Compound, Symmetry, Case, experiment, Theory, Remark, Result
HgSe₂Te₂Zn₃, R3m, -, -, MACE-MPA-0 (machine-learned potential), -, volume 28.4 Å³ per atom
Zn6S2Se3Te, Pm, -, -, DFT (LDA), doubtful: it includes the strain energy of another functional's geometry, energy of formation -0.69 eV per atom
C₂H₄FNS, P-1, at p = 3 GPa, -, rev-vdW-DF2, doubtful: this method may have relaxed the cell to another structure than the given one, calculated smallest direct gap 2.709 eV
Cu₂In₃Ti₃, P-62m, -0.8% equibiaxial strain in (0001), -, DFT-PBEsol, -, volume 16.7 Å³ per atom
Ni3Al, I4/mmm, -, Ni3Al (Pm-3m): bulk modulus 171 GPa, DFT-PBEsol, -, bulk modulus 202 GPa
B₂BaBe₂F₂NiO₆, P-3, -, -, DD-r²SCANH, -, largest spin moment on one atom 1.800 μB
TiWNi2Si2, P21/m, -, -, LAK, doubtful: it includes the strain energy of another functional's geometry, energy of formation -0.52 eV per atom
Ag₂Cu₉Ni₃Pt, Cm, -, -, DFT-PBEsol, -, lattice constant a 4.534 Å; lattice constant b 7.858 Å; lattice constant c 10.43 Å; density 10.47 g/cm³; mean distance to the nearest neighbour 2.503 Å; β of the conventional cell 98.29 °